Simulation summary

1. ZnFe<sub>7</sub>N<sub>2</sub> (space group I4/mmm): hybrid DFT (HSE06) volume 11.5 Å³/atom
2. ScGa<sub>3</sub> (space group Fm-3m): SevenNet-0 (machine-learned potential) volume 18.2 Å³/atom; vs expt.: ScGa3 (Pm-3m): volume = 17.17 Å³/atom (diffraction)
3. cobalt digermanide (space group C2/m): DFT (r2SCAN) volume 14.3 Å³/atom
4. NiAs-type scandium monotelluride, [1-100] axis strained uniaxially by +2%: hybrid DFT (HSE06) volume 25.6 Å³/atom
5. Al<sub>2</sub>PAs (space group P-4m2): PET-MAD-S 1.6+D3(BJ) (machine-learned potential) volume 21.4 Å³/atom
6. V<sub>2</sub>Ru (space group P-3m1): DFT (r2SCAN) volume 13.2 Å³/atom
7. Li2BaCaSb2 (space group P-3m1): AM05 volume 27.2 Å³/atom
8. Cd<sub>2</sub>HgS<sub>3</sub> (space group P6<sub>3</sub>mc): Stillinger-Weber (force field) volume 24.9 Å³/atom
9. CsRb3Te2 (space group P-4m2): SevenNet-l3i5+D3(BJ) (machine-learned potential) volume 52.3 Å³/atom
10. SrFeOsO<sub>6</sub> (space group P312): LDA+U (remark: doubtful) volume 13.2 Å³/atom
11. RaTe2 (space group C2/c): DFT (r2SCAN) volume 44.6 Å³/atom
12. Sc2HfRh2 (space group P-3m1): hybrid DFT (HSE06) volume 19.7 Å³/atom